First-principles data

We ran PBE+D3(BJ) on substitutional Re on the Mo site (ReMo) in hexagonal ordered W₀.₅Mo₀.₅Se₂ (#187) (substitution level 1/4) and found that its lattice constant a is 3.264 Å, its lattice constant c is 12.72 Å, its mean distance from the doped site to its 6 nearest neighbours is 2.517 Å and its change in volume per atom is -1.019 %.
We ran DFT (PBEsol) on substitutional Mn on the Cu site (MnCu) in tetragonal Cs₂Cu₂TiSe₄ (#132) (substitution level 1/8) and found that its lattice constant a is 5.787 Å, its lattice constant c is 14.26 Å, its mean distance from the doped site to its 4 nearest neighbours is 2.478 Å and its change in volume per atom is 0.540 %.
When substitutional Cu on the Zn site (CuZn) in body-centered tetragonal ZnO (6.25% Cu substitution) is calculated with DFT (PBEsol), the lattice constant a is 5.537 Å, the lattice constant c is 3.221 Å, the mean distance from the doped site to its 4 nearest neighbours is 1.989 Å and the change in volume per atom is 0.001 %.
When kyawthuite (BiSbO₄) is calculated with DFT (r2SCAN), the lattice constant a is 12.05 Å, the lattice constant b is 4.920 Å and the lattice constant c is 5.503 Å. As measured, it has b = 4.889 Å (powder XRD, on the paper's own axes).
We ran DFT (PBE) on Ge3Si (P63mc) and found that its lattice constant a is 4.012 Å, its lattice constant c is 13.17 Å, its density is 4.451 g/cm³, its mean distance to the nearest neighbour is 2.453 Å and its shortest distance between two atoms other than H is 2.447 Å.
When RuNi (R-3m) is calculated with DFT (r2SCAN), the lattice constant a is 2.601 Å and the lattice constant c is 12.50 Å.
When MoGeSi (I4mm) is calculated with DFT (PBE), the lattice constant a is 3.277 Å, the lattice constant c is 8.086 Å, the density is 7.523 g/cm³, the mean distance to the nearest neighbour is 2.639 Å and the shortest distance between two atoms is 2.636 Å.
We ran DFT (PBE) on rhombohedral LiGaTe₂ (#160) and found that its lattice constant a is 4.411 Å, its lattice constant c is 21.82 Å, its density is 4.498 g/cm³, its mean distance to the nearest neighbour is 2.625 Å and its shortest distance between two atoms is 2.534 Å.